{"compound": "Cu2HfP2", "space_group": "P-3m1", "method": "PET-OMAD-S (machine-learned potential)", "V/N [Å3/atom]": 14.9}
{"compound": "La2OSe2", "space_group": "No. 72", "method": "GGA-PBEsol", "V/N [Å3/atom]": 23.5}
{"compound": "Cu2BaSb2", "space_group": "No. 129", "method": "r²SCAN", "V/N [Å3/atom]": 23.6}
{"compound": "NaLa5S8", "space_group": "No. 82", "method": "GGA-PBEsol", "V/N [Å3/atom]": 22.8}
{"compound": "wurtzite boron monophosphide", "space_group": "No. 186", "system": "+1% biaxial strain in the (10-10) plane", "method": "PBEsol+D3(BJ)", "V/N [Å3/atom]": 11.7, "observed": "unstrained BP (F-43m): volume = 11.68 Å³/atom (diffraction)"}
{"compound": "Ge2Si3", "space_group": "No. 74", "method": "GFN1-xTB (tight binding)", "V/N [Å3/atom]": 22.9}
{"compound": "B7NP6", "space_group": "No. 119", "system": "-2.4% uniaxial strain along [001]", "method": "r²SCAN", "V/N [Å3/atom]": 10.6}
{"compound": "Ga4YSr", "space_group": "No. 119", "method": "GGA-PBEsol", "V/N [Å3/atom]": 22.2}
{"compound": "RhNiBaP2", "space_group": "No. 119", "method": "r²SCAN", "V/N [Å3/atom]": 19.3}
{"compound": "Cu2Pt3Ba", "space_group": "No. 191", "method": "HSE", "V/N [Å3/atom]": 18.2}
{"compound": "GeMoO4", "space_group": "I41md", "method": "MACE-MPA-0 (machine-learned potential)", "V/N [Å3/atom]": 11.1}
{"compound": "ZnCdMgSe3", "space_group": "No. 156", "method": "r²SCAN", "V/N [Å3/atom]": 25.9}